First-principles data

- Ba$_{2}$CuSeO$_{6}$ in Fm$\bar{3}$m, no. 225: PBEsol density of states within about 0.2 eV of the Fermi energy 0.298 states/eV per atom, spin polarisation near the Fermi level -73.30 %, largest single-site spin moment (m$_{max}$) 0.550 Bohr magnetons
- Au4SnSb in P4/mmm: LDA density of states within about 0.2 eV of the Fermi energy 0.324 states/eV per atom
- Mn$_{2}$Ge$_{2}$STe$_{3}$ in R3m, no. 160: optB88-vdW (remark: not the ground state) calculated band gap 0.00 eV
- GaAl$_{2}$As$_{3}$ in Pmn2$_{1}$, no. 31: PET-OMat-S (machine-learned potential) Debye temperature from elastic constants 359.1 K
- D022 TaAl$_{3}$, -1% biaxial strain in the (001) plane: r2SCAN cell volume per atom 15.4 Å^3/atom [experimental value: unstrained TaAl3 (I4/mmm): volume = 15.75 Å³/atom (293 K, diffraction)]
- ordered Rb$_{0.5}$Li$_{0.5}$O in P6$_{3}$/mmc, no. 194: SevenNet-0 (machine-learned potential) ΔE$_{f}$ -1.18 eV atom⁻¹
- LaRu$_{2}$SiAs in I4mm, no. 107, at 4 GPa: MS-PBEl density of states within about 0.2 eV of the Fermi energy 0.413 states/eV per atom
- Ru$_{2}$Rh in P6$_{3}$/mmc, no. 194: PBEsol 300 K lattice-scattering resistivity in the basal plane 7.886 uOhm cm, c-axis electron-phonon resistivity at 300 K 8.524 uOhm cm, λ$_{ep}$ 0.421, mean free path of electrons at 300 K 6.989 nm
- SrCaNi$_{2}$Zn in Imm2, no. 44: LDA density of states within about 0.2 eV of the Fermi energy 0.534 states/eV per atom
- CaCd$_{2}$ZnS$_{4}$ in R3m, no. 160: PET-MAD-S 1.6 (machine-learned potential) (remark: without LO-TO splitting) maximum zone-center phonon frequency (no LO-TO splitting) 344 cm-1
- Cd$_{3}$Al$_{2}$O$_{6}$ in I4/mmm, no. 139, at 6 GPa: PBEsol cell volume per atom 10.9 Å^3/atom
- Y$_{3}$SeP$_{2}$ in Immm, no. 71: PBEsol+U+SOC density of states within about 0.2 eV of the Fermi energy 0.250 states/eV per atom
- ScPdAs in F$\bar{4}$3m, no. 216: r2SCAN (remark: without LO-TO splitting) maximum zone-center phonon frequency (no LO-TO splitting) 229 cm-1
- In$_{2}$Ga$_{2}$PAs$_{3}$ in R3m, no. 160: Hartree-Fock calculated band gap 5.96 eV
- In2Ga2AsP3 in R3m: r2SCAN frequency of the lowest Γ-point optical mode (negative values denote imaginary frequencies) 44.42 cm-1
- CaLaIr in I4mm, no. 107: rMS-RPBEl (remark: doubtful) density of states within about 0.2 eV of the Fermi energy 0.656 states/eV per atom, average electron speed at the Fermi level 2.384 10⁵ m/s
- ordered Si$_{0.5}$Ge$_{0.5}$ in R$\bar{3}$m, no. 166, +2% biaxial strain in the (11-20) plane: WC (remark: doubtful: the gap is so narrow that the bands may be crossed or inverted) calculated band gap 0.14 eV [experimental value: Si0.5Ge0.5 (alloy, amorphous): optical gap = 1.43 eV (film, hydrogenated a-Si,Ge:H, about 50 at.% Ge, magnetron sputtered, Tauc plot)]
- Mg$_{2}$CdZnO$_{4}$ in R3m, no. 160: HSE06 calculated E$_{g}$^dir 3.071 eV
- Ca$_{2}$SrO$_{3}$ in P$\bar{3}$m1, no. 164: rigid-ion Morse (force field) frequency of the lowest Γ-point optical mode (negative values denote imaginary frequencies) 133.9 cm-1
- RbYTe$_{2}$ in R3m, no. 160: PBEsol on HSE06 bands + spin-orbit coupling μ$_{n}$ (directional avg., T = 300 K) 24.78 cm²/Vs, electron mobility perpendicular to the c axis at 300 K 30.45 cm²/Vs, μ$_{n}$ (∥ c, T = 300 K) 13.44 cm²/Vs, orientation-averaged mobility of holes at 300 K 35.83 cm²/Vs, hole mobility perpendicular to the c axis at 300 K 53.44 cm²/Vs, hole mobility parallel to c at T = 300 K 0.615 cm²/Vs
- BaTiN2 in I-42d: LDA ΔE$_{f}$ -1.56 eV atom⁻¹
- Ca$_{2}$MgVO$_{4}$ in Cmmm, no. 65: PET-OMat-S (machine-learned potential) (remark: not the ground state) Voigt–Reuss–Hill shear modulus 80.26 GPa, E$_{Hill}$ 198.0 GPa, maximum phonon frequency at Γ (simulation cell) 536.8 cm-1, energy of mixing ΔE$_{mix}$ (reference states: Mg$_{3}$VO$_{4}$ and Ca$_{3}$VO$_{4}$, both in space group Cmmm) 87.84 meV/atom, Poisson's ratio (Voigt–Reuss–Hill average) 0.234, speed of sound (longitudinal, polycrystalline) 7.890 km/s
- Al$_{2}$CO in R$\bar{3}$m, no. 166, +3% biaxial strain in the (11-20) plane, other dimensions held: r2SCAN (remark: without LO-TO splitting) maximum zone-center phonon frequency (no LO-TO splitting) 725 cm-1
- NaHBrI in Pm: MVS conduction-band effective mass 0.38 mₑ
- Ba$_{2}$TaMnO$_{6}$ in Fm$\bar{3}$m, no. 225: r2SCAN (remark: not the ground state) density of states within about 0.2 eV of the Fermi energy 0.171 states/eV per atom, spin polarisation near the Fermi level 100 %, largest single-site spin moment (m$_{max}$) 3.628 Bohr magnetons
- MgPdInSn in P3m1, no. 156: HSE06 ΔE$_{f}$ -0.42 eV atom⁻¹
- MgScIrPt in P4mm: LDA density of states within about 0.2 eV of the Fermi energy 0.277 states/eV per atom
- In5GaP6 in P3m1: GFN1-xTB (tight binding) bulk modulus B$_{0}$ 69 GPa
- Pt$_{3}$Li$_{2}$ in P$\bar{3}$m1, no. 164: LDA cell volume per atom 13.6 Å^3/atom
- SrSnO$_{3}$ in Cmcm, no. 63: r2SCAN frequency of the lowest Γ-point optical mode (negative values denote imaginary frequencies) 93.49 cm-1, ⟨ε$_{∞}$⟩ 3.939, isotropically averaged refractive index n(λ → ∞) 1.985
- BaSrScSbO$_{6}$ in F$\bar{4}$3m, no. 216: DSH calculated band gap 6.99 eV
- Ti3Ru in Immm: PET-MAD-S 1.6 (machine-learned potential) cell volume per atom 15.9 Å^3/atom